Q: What does r2SCAN+rVV10 give for CsAgSn3 (I4mm)?
A: The average volume per atom is 30.0 Å³ per atom.

Task: estimate the r2SCAN result for the (111) surface plane of LaMg8Al4 (I4/mmm).
Answer: E_surf 0.81 J m-2

Task: estimate the G0W0 with spin-orbit coupling result for Hg3In2Se5S (R3).
Answer: calculated energy band gap 1.04 eV

Task: estimate the HSE06 result for CeBi2O4Se (P4/mmm).
Answer: calculated energy band gap 1.07 eV

Q: What does HSE06+D3 give for Nd3Au3Bi4 (I-43d)?
A: The average volume per atom is 25.3 Å³ per atom.

Task: estimate the HSE06 result for La11ScGa20O48 (F222).
Answer: net magnetic moment μ 0.00 Bohr magnetons per atom

Task: estimate the r2SCAN result for the (310) surface plane of HfRu3B (Pm-3m).
Answer: WF 4.43 eV

Q: What does PBEsol give for Sc3ZrN4 (Cmmm)?
A: The average volume per atom is 11.3 Å³ per atom.

Q: What does r2SCAN give for the (100) surface plane of MgBe8Cd7Ge16P32 (I-4)?
A: The E_surf is 1.42 J m-2.

Q: What does the Hubbard-I limit (on PBEsol, with multiplets scaled to measurement) give for Sm3SbO3 (C2/m)?
A: The Hubbard-I f-ion valence is 3 and the VB → f electron transfer energy in the Hubbard-I limit is 2.8 eV.

Task: estimate the r2SCAN+U result for Ca3Co2Ge3O12 (Ia-3d).
Answer: largest site-resolved magnetic moment 3.07 μB, μ_0M 0.00 T and energy of the lowest non-ferromagnetic order relative to the ferromagnetic state -11 meV per magnetic atom

Task: estimate the r2SCAN result for Y2O3 (R-3c).
Answer: shear modulus G 67 GPa and Young's modulus E 174 GPa
As measured, Y2O3 (Ia-3) has a shear modulus of 65.9 GPa (ceramic, dynamic elastic sphere resonance) and a Young's modulus of 180 GPa (ceramic, 298 K).